Simulation summary

- HfCrFe2 (space group P4/mmm): LDA density of states within about 0.2 eV of the Fermi level 1.072 states/eV per atom, mean Fermi velocity 2.175 10⁵ m/s
- Janus SnSSe: MACE-MPA-0+D3(BJ) (machine-learned potential) volume 24 Å³ per atom
- wurtzite tin monocarbide, +1.5% biaxial strain in (0001), no Poisson relaxation: PBE mean electron effective mass 0.07 electron masses
- monoclinic ordered PdNi₃Ge₃.₅Si₀.₅ (space group Pm), (001)-plane biaxial strain: +1%: PBEsol volume 14 Å³ per atom
- tetragonal ordered Hf₀.₅Zr₀.₅N (space group P4/mmm), +2% [100] uniaxial strain: rev-vdW-DF2 lowest optical phonon at the zone centre (negative if imaginary) 173.2 cm⁻¹
- Ag1 Bi1 Cl1 P1, 2D sheet, isotropic in-plane strain of +2%: r2SCAN (remark: doubtful) ionization potential 4.2 eV
- rutile titanium(IV) oxide (space group P4₂/mnm): HSE06 calculated band gap 3.3 eV [observed: band gap 3.0 eV (rutile, bulk)]
- novgorodovaite (CaCH₂O₃Cl), (001)-plane biaxial strain: -1%: SevenNet-l3i5 (machine-learned potential) volume 12 Å³ per atom [observed: unstrained CaCH2O3Cl (C2/m): volume 11.88 Å³/atom (diffraction)]